DFT results

Compound, Space group, Theory, Volume per atom [Å3/atom], measured
Rb₂LiTbCl₆, Fm-3m, r2SCAN+rVV10, 27.1, -
TaMnPd₆, P4/mmm, r2SCAN, 15.1, -
MgHf₃Fe₈, R3m, PBEsol, 13.3, -
LiCrTi2N4, Imma, PBEsol, 8.8, -
K3P, P63/mmc, r2SCAN+rVV10, 34.2, -
KPt₆TlB₂, P6/mmm, r2SCAN+rVV10, 15.4, -
half-Heusler TmNiSb, -, r2SCAN, 20.3, volume 20.26 Å³/atom (diffraction)
ordered Mg₀.₈₇₅Cd₀.₀₆₂₅Zn₀.₀₆₂₅O, P4/mmm, HSE06, 9.6, -
LiZr3Co8, R3m, r2SCAN, 13.5, -
VCoAs, Pnma, r2SCAN, 12.9, -
KZn₁₁, I4₁/amd, r2SCAN, 16.1, -
RuPS, P21/c, r2SCAN, 15.0, -
CaMn₄O₈, P-1, r2SCAN, 12.5, -
YMgAu, P-62m, r2SCAN, 22.6, -
Ba2ZnGe2O7, P-421m, r2SCAN+rVV10, 16.1, -
SnSe₃, P2₁/m, r2SCAN+rVV10, 27.6, -